{"compound": "Mg2C3", "space_group": "Pnnm", "system": "+1% biaxial strain in the (001) plane", "method": "HSE06", "average volume per atom [A^3/atom]": 12.7}
{"compound": "Ta5Ti2", "space_group": "R-3m", "system": "-1% uniaxial strain parallel to [11-20]", "method": "r²SCAN", "average volume per atom [A^3/atom]": 17.8}
{"compound": "C5Hf2Nb2W", "space_group": "R3m", "system": "ε_biax = +1.6% in the (0001) plane", "method": "HSE06", "average volume per atom [A^3/atom]": 11.6}
{"compound": "C2MoTi2", "space_group": "P-6m2", "method": "r²SCAN", "average volume per atom [A^3/atom]": 12.2}
{"compound": "Y3TaO7", "space_group": "Cmcm", "system": "-2% biaxial strain in the (010) plane", "method": "PBEsol", "average volume per atom [A^3/atom]": 12.6, "experiment": "unstrained Y3TaO7 (C2221): volume = 13.17 Å³/atom (diffraction)"}
{"compound": "Al4Ge2La2Ni", "space_group": "I4/mmm", "system": "ε_biax = +1.2% in the (100) plane", "method": "r²SCAN", "average volume per atom [A^3/atom]": 20.5}
{"compound": "Ag2F14Hf2Zn", "space_group": "C2/m", "system": "at p = 7.5 GPa", "method": "r²SCAN", "average volume per atom [A^3/atom]": 12.3}
{"compound": "B19 PtTi", "system": "+4.5% uniaxial strain parallel to [010]", "method": "r²SCAN+rVV10", "average volume per atom [A^3/atom]": 15.7, "experiment": "unstrained PtTi (Pm-3m): volume = 16.26 Å³/atom (diffraction)"}
{"compound": "NbNi4", "space_group": "R-3m", "method": "HSE06", "remark": "doubtful: the cell isn't fully relaxed", "average volume per atom [A^3/atom]": 12.7}
{"compound": "AlCu4Li", "space_group": "C2/m", "method": "vdW-DF2", "average volume per atom [A^3/atom]": 13.5}
{"compound": "C2Cl4N3P", "space_group": "Cmcm", "system": "at p = 0.5 GPa", "method": "PET-MAD-S 1.6+D3(BJ) (machine-learned potential)", "average volume per atom [A^3/atom]": 18.6}
{"compound": "Zn6STe5", "space_group": "P3m1", "method": "LDA", "average volume per atom [A^3/atom]": 25.3}